| compound | symmetry | theory | volume [Å³ per atom] | experiment |
|---|---|---|---|---|
| SrZnSnSe4 | Ama2 | r²SCAN | 29 | - |
| PdGeS | Pca21 | r²SCAN | 17 | - |
| hexagonal GaZnSr | P63/mmc | r²SCAN | 25 | - |
| ilmenite-type ZnGeO3 | R-3 | rev-vdW-DF2 | 10 | - |
| TlNbTeO6 | Ima2 | r²SCAN | 15 | - |
| orthorhombic ZnCu2SiS4 | Pmn21 | HSEsol | 18 | volume = 18.26 Å³/atom (296 K, diffraction) |
| V3Sn | Pm-3n | r²SCAN | 16 | volume = 15.44 Å³/atom (diffraction) |
| hexagonal Ga6Pd4Sr | P-6m2 | r²SCAN | 17 | - |